First-principles data

We ran GGA-PBE on M'-type yttrium tantalate (+0.5% [010] uniaxial strain) and found that its lattice constant a is 5.143 Å, its lattice constant b is 5.567 Å, its lattice constant c is 5.329 Å, its density is 7.312 g/cm³, its mean distance to the nearest neighbour is 1.991 Å and its shortest distance from O to its first shell of neighbours is 1.887 Å. Measurements on YTaO4 (M' monoclinic, P2/c) find a density of 7.55 g/cm³ (lightly doped phosphor). Measurements on YTaO4 (P2/c) find a = 5.11, c = 5.292 Å (XRD, on the paper's own axes).
When Ta₂Nb₂VMoN₆ (P6̄) (+3% [0001] uniaxial strain) is calculated with r²SCAN, the lattice constant a is 5.125 Å, the lattice constant c is 5.901 Å, the density is 9.634 g/cm³, the mean distance to the nearest neighbour is 2.060 Å, the shortest distance from Nb to its first shell of neighbours is 2.167 Å and the longest distance from Nb to its first shell of neighbours is 2.185 Å.
When SnHfSi₂O₈ (Imm2) (+0.8% equibiaxial strain in (001)) is calculated with r²SCAN, the lattice constant a is 6.395 Å, the lattice constant b is 6.460 Å, the lattice constant c is 5.908 Å, the density is 6.550 g/cm³, the mean distance to the nearest neighbour is 1.809 Å and the shortest distance from Hf to its first shell of neighbours is 2.028 Å.
We ran GGA-PBE on Ag6ZnSi (Pmm2) (+2.25% biaxial strain in the (001) plane) and found that its lattice constant a is 3.017 Å, its lattice constant b is 9.346 Å, its lattice constant c is 4.967 Å, its density is 8.782 g/cm³, its mean distance to the nearest neighbour is 2.804 Å and its shortest distance from Zn to its first shell of neighbours is 2.777 Å.
We ran GGA-PBEsol on ZrPbS (P4/nmm) (pressurized to 0.5 GPa) and found that its lattice constant a is 3.963 Å, its lattice constant c is 8.120 Å, its density is 8.605 g/cm³, its mean distance to the nearest neighbour is 2.661 Å, its shortest distance from Zr to its first shell of neighbours is 2.591 Å and its longest distance from Zr to its first shell of neighbours is 3.154 Å.
When MnVSi₂ (P2₁) (-3.6% [010] uniaxial strain) is calculated with GGA-PBEsol, the lattice constant a is 4.621 Å, the lattice constant b is 4.423 Å, the lattice constant c is 4.626 Å, the density is 5.694 g/cm³, the mean distance to the nearest neighbour is 2.298 Å and the shortest distance from Si to its first shell of neighbours is 2.231 Å.
When PtPdNi₂Si₄ (Pm) (-1% equibiaxial strain in (100)) is calculated with GGA-PBE, the lattice constant a is 5.456 Å, the lattice constant b is 3.414 Å, the lattice constant c is 5.817 Å, the density is 8.141 g/cm³, the mean distance to the nearest neighbour is 2.333 Å and the shortest distance from Pt to its first shell of neighbours is 2.409 Å.
When TiMoCN (Cm) is calculated with GGA-PBEsol, the lattice constant a is 5.095 Å, the lattice constant b is 8.852 Å, the lattice constant c is 5.640 Å, the density is 6.652 g/cm³, the mean distance to the nearest neighbour is 2.025 Å and the β of the conventional cell is 90.06 °.
We ran rev-vdW-DF2 on BiCoO₂S (Pmm2) (remark: not the ground state) and found that its lattice constant a is 3.559 Å, its lattice constant b is 4.243 Å, its lattice constant c is 4.925 Å, its density is 7.410 g/cm³ and its mean distance to the nearest neighbour is 2.052 Å.
We ran rVV10 on GeBi₄Te₇ (P3̄m1) and found that its lattice constant a is 4.459 Å, its lattice constant c is 24.24 Å, its density is 7.170 g/cm³, its mean distance to the nearest neighbour is 3.122 Å, its shortest distance from Te to its first shell of neighbours is 3.076 Å and its longest distance from Te to its first shell of neighbours is 3.325 Å. Experiment gives GeBi4Te7 (P-3m1) a = 4.351 Å (trigonal) and a density of 7.638 g/cm³ (trigonal, from X-ray cell).
When Bi₂Sb₂Se₃Te₃ (Cm) is calculated with PBE+D3(BJ), the lattice constant a is 20.04 Å, the lattice constant b is 4.200 Å, the lattice constant c is 7.245 Å, the density is 7.014 g/cm³, the mean distance to the nearest neighbour is 2.902 Å and the β of the conventional cell is 95.97 °.
We ran GGA-PBEsol on NiFe (Pmmn) (+2% equibiaxial strain in (001)) and found that its lattice constant a is 2.554 Å, its lattice constant b is 3.470 Å, its lattice constant c is 4.995 Å, its density is 8.592 g/cm³, its mean distance to the nearest neighbour is 2.459 Å and its shortest distance from Fe to its first shell of neighbours is 2.459 Å. Measurements on unstrained NiFe (tetrataenite, P4/mmm) find a density of 8.28 g/cm³.
We ran GGA-PBE on HfNiSi₂ (Pmma) and found that its lattice constant a is 7.148 Å, its lattice constant b is 3.563 Å, its lattice constant c is 4.765 Å, its density is 8.028 g/cm³ and its mean distance to the nearest neighbour is 2.447 Å.
We ran rev-vdW-DF2 on NbReS2Se2 (P-6m2) and found that its lattice constant a is 3.348 Å, its lattice constant c is 12.26 Å, its density is 6.992 g/cm³ and its mean distance to the nearest neighbour is 2.501 Å.
We ran PBE+D3(BJ) on tetragonal bismuth oxychloride and found that its lattice constant a is 3.902 Å, its lattice constant c is 7.350 Å, its density is 7.730 g/cm³, its mean distance to the nearest neighbour is 2.572 Å, its shortest distance from O to its first shell of neighbours is 2.328 Å and its longest distance from O to its first shell of neighbours is 2.328 Å. When BiOCl (P4/nmm) is measured, a = 3.891, c = 7.369 Å (PbFCl type, 299 K) and the density is 7.72 g/cm³ (tetragonal, 298 K).
When Fe₆CdGe₆ (Cmcm) is calculated with GGA-PBE, the lattice constant a is 8.114 Å, the lattice constant b is 17.67 Å and the lattice constant c is 5.097 Å.